At the PET-OMAD-S (machine-learned potential) level, rhombohedral zinc thallium gallium oxide ZnTlGaO4 (R3m, no. 160) shows an atomic volume of 12.3 Å3/atom.
At the DFT (PBEsol) level, monoclinic CuAg2TeS3Br (Cm, no. 8) shows an atomic volume of 22.8 Å3/atom.
At the rev-vdW-DF2 level, monoclinic NbWAsP3 (Cm, no. 8) shows an atomic volume of 16.1 Å3/atom.
At the PET-OMAD-S (machine-learned potential) level, Mg2CdGe3O6 (Cm) (at 3 GPa) shows an atomic volume of 13.0 Å3/atom.
At the DFT (PBEsol) level, orthorhombic magnesium lead oxide MgPbO2 (Amm2, no. 38) (-1% (010) biaxial strain) shows an atomic volume of 13.9 Å3/atom.
According to MACE-MPA-0 (machine-learned potential), B1 NaF (at 6 GPa) has an atomic volume of 11.6 Å3/atom. Measurements on NaF (Fm-3m) at ambient pressure find a volume of 12.44 Å³/atom (303 K, diffraction).
At the DFT (PBE) level, monoclinic Sn2GeSi7 (Cm, no. 8) (-1% (010) biaxial strain) shows an atomic volume of 23.0 Å3/atom.
According to DFT (PBE), hexagonal scandium ruthenium phosphide ScRuP (P-62m, no. 189) (-2% (0001) biaxial strain) has an atomic volume of 14.7 Å3/atom.